HgZnSSe in P3m1 (under 1.5 GPa) was studied in r2SCAN, where its calculated band gap equals 0.70 eV.
NbV2N3 in P-6m2 was studied in LAK (remark: doubtful), where its density of states within about 0.2 eV of the Fermi level equals 0.096 states/eV per atom.
tetragonal SrTiO3 in I4/mcm was studied in HSE06, where its calculated band gap equals 3.36 eV. Experiment gives it a band gap of 3.26 eV (perovskite, single crystal, 3 K, optical absorption).
CdCo3N in Pm-3m was studied in PBE, where its density of states within about 0.2 eV of the Fermi level equals 0.866 states/eV per atom, its spin polarisation near the Fermi level equals -60.21 % and its largest spin moment on one atom equals 1.194 μB.